First-principles data

## WMoO6 (space group Amm2)
PBE results
volume per atom: 14.5 Å³ per atom

## dimagnesium silicide (space group Fm-3m)
PBE+D3 results
Poisson's ratio (Voigt–Reuss–Hill average): 0.171
longitudinal sound speed in the polycrystalline material: 7.667 km/s
vt (polycrystal): 4.830 km/s
Debye characteristic temperature from elastic data: 576.7 K
observed: Poisson's ratio = 0.18, Debye temperature = 450 K

## TiSn3S7Se (space group P3m1), -3% [11-20] uniaxial strain
HSE06 results
theoretical minimum direct energy gap: 0.627 eV

## Cd2SSe (space group P-4m2), +1% [100] uniaxial strain
PBE results
remark: without LO-TO splitting
highest optical phonon frequency at Γ: 233 1/cm

## MgZnSeTe (space group Pmm2), +1.5% equibiaxial strain in (001)
PET-OMat-S (machine-learned potential) results
frequency of the lowest Γ-point optical mode (negative values denote imaginary frequencies): 58.45 1/cm

## GeSiN2O (space group Cc), +2% [010] uniaxial strain
BLYP results
E_strain: 2.765 meV atom⁻¹
uniaxial tensile stress (negative in compression): 3.263 GPa

## scandium orthotantalate (space group P21)
HSE06 results
theoretical minimum direct energy gap: 4.697 eV

## Pd5CoSi2Ge (space group Amm2)
PBE results
theoretical energy band gap: 0.00 eV

## Sb4SeTe5 (space group P1), (100) biaxial strain, ε∥ = +3%, ε⊥ = 0
HSE06@PBE results
theoretical energy band gap: 0.53 eV

## NbFe6Pb6 (space group P6/mmm)
PBEsol results
magnetic moment per atom: 1.14 Bohr magnetons per atom

## VNbO4 (space group P21/c), spins ferromagnetic
r2SCAN results
density of states within about 0.4 eV of the Fermi energy: 0.217 states/eV per atom
spin polarization near the Fermi level: 88.94 %
max. atomic spin moment ms: 1.776 Bohr magnetons

## TaAl (space group C2/m)
PBE results
density of states within about 0.2 eV of the Fermi energy: 0.562 states/eV per atom

## WTiO4 (space group Pmmm)
r2SCAN results
distance from W to its farthest first-shell neighbor: 2.031 Å

## CoFe (space group Pm-3m)
PBEsol results
Poisson's ratio (Voigt–Reuss–Hill average): 0.302
longitudinal sound speed in the polycrystalline material: 6.331 km/s
vt (polycrystal): 3.374 km/s
Debye characteristic temperature from elastic data: 505.5 K

## FeS, sheet
LDA results
density of states within about 0.2 eV of the Fermi energy: 0.481 states/eV per atom

## TaSiC2 (space group R3m)
MACE-MPA-0 (machine-learned potential) results
elastic stiffness coefficient c44: 42.22 GPa

## BaAgBi (space group P63/mmc)
MACE-MPA-0 (machine-learned potential) results
volume per atom: 33.6 Å³ per atom
observed: volume = 32.17 Å³/atom (293 K, diffraction)

## SbAlNP (space group R3m)
PBE results
volume per atom: 18.8 Å³ per atom

## Ga2TeSe (space group R3m), -1% biaxial strain in the (0001) plane
PBE+D3(BJ) results
E_strain: 1.751 meV atom⁻¹
average in-plane normal stress (+ tensile, − compressive): -0.958 GPa

## GaIn3O6 (space group Pm), +1% [100] uniaxial strain
HSE06@PBE results
theoretical minimum direct energy gap: 2.612 eV

## alpha-cristobalite SiO2 (space group P41212), -1.5% biaxial strain in the (001) plane
PBEsol results
perpendicular strain ε⊥ along the (001) normal: -0.540 %

## Pt3GeSi (space group Cmcm)
r2SCAN results
cell length a: 3.266 Å
unit-cell edge length b: 12.30 Å
c-axis length: 7.721 Å
calculated density: 14.69 g cm⁻³
mean NN distance: 2.550 Å
minimum first-shell distance around Ge: 2.569 Å

## ZrSi3O8 (space group C2/m)
HSE06@PBE results
theoretical energy band gap: 5.20 eV

## Li5PS4Cl2 (space group Amm2), +1.5% [010] uniaxial strain
rev-vdW-DF2 results
average electron effective mass: 1.28 m₀

## ScSbSeTe2, sheet, +1% biaxial strain in its plane
HSE06 results
theoretical minimum direct energy gap: 1.581 eV

## antiperovskite Fe3NiN, +0.75% [110] uniaxial strain
LDA results
theoretical energy band gap: 0.00 eV

## Mg7ZnO8 (space group P2/m)
PBE+D3(BJ) results
volume per atom: 9.5 Å³ per atom

## Cu4CoPtNi2 (space group P4mm)
PET-OMat-S (machine-learned potential) results
remark: without LO-TO splitting
highest optical phonon frequency at Γ: 262 1/cm

## ScGe2SbSe5 (space group P3m1)
GLLB-SC results
orientationally averaged effective hole mass (harmonic average): 0.469 m₀

## monoclinic LiYO2, -3.6% [010] uniaxial strain
PBEsol results
orientationally averaged effective hole mass (harmonic average): 1.525 m₀
E_strain: 7.066 meV atom⁻¹
uniaxial tensile stress (negative in compression): -4.769 GPa

## In2PAs (space group P-4m2)
PBEsol results
frequency of the lowest Γ-point optical mode (negative values denote imaginary frequencies): 55.56 1/cm

## Pt3NiSi4 (space group Pm)
MACE-MPA-0 (machine-learned potential) results
K0: 179 GPa